Calculated properties

Calculations on ZrNi₂Si₂ [I4/mmm] with HSEsol yield a calculated VBM–CBM gap of 0.00 eV.
With DD-r2SCANH, we obtain for SnZrCl₆ [R3̄] (+1.6% uniaxial strain along [0001], other dimensions held) a calculated VBM–CBM gap of 4.13 eV.
With DFT-HSE06, we obtain for ScAg5 [F-43m] a calculated VBM–CBM gap of 0.00 eV.
With DFT-HSE06, we obtain for ordered AlP₀.₅As₀.₅ [P4̄m2] (-2% biaxial strain in the (110) plane) a calculated VBM–CBM gap of 1.98 eV.
Calculations on AuAlS₂ [R3̄m] with DFT-HSE06 yield a calculated VBM–CBM gap of 2.48 eV.
Calculations on KClF₆ [R3̄] (+2.25% uniaxial strain along [11-20]) with DFT (LDA) yield a calculated VBM–CBM gap of 3.31 eV.
With DD-RSH-CAM, we obtain for Pb₄SnTe₅ [R3̄m] a calculated VBM–CBM gap of 0.74 eV. When Pb0.8Sn0.2Te (alloy, Fm-3m) is measured, the band gap is 0.21 eV (300 K, p-type, near-surface region, from extrapolation of capacitance curve, electrolyte capacitance-voltage).
Calculations on VTa₂Nb₂ [P1̄] with HISS yield a calculated VBM–CBM gap of 0.00 eV.
With BLYP, we obtain for Rb₂Li₂SSe [P4mm] (on the lattice of K2Li2SSe) a calculated VBM–CBM gap of 2.86 eV.
Calculations on Zr4NiSn [I422] (on the lattice of Zr4NiGe) with DFT-PBEsol yield a calculated VBM–CBM gap of 0.00 eV.
Calculations on GaSeI [C2/m] with HSE06+D3 yield a calculated VBM–CBM gap of 2.06 eV.
Calculations on tungsten diphosphide (WP₂) [Immm] with HSEsol yield a calculated VBM–CBM gap of 0.00 eV. In the lab, WP2 (Cmc21) shows a band gap of 0 eV (a metal, no gap).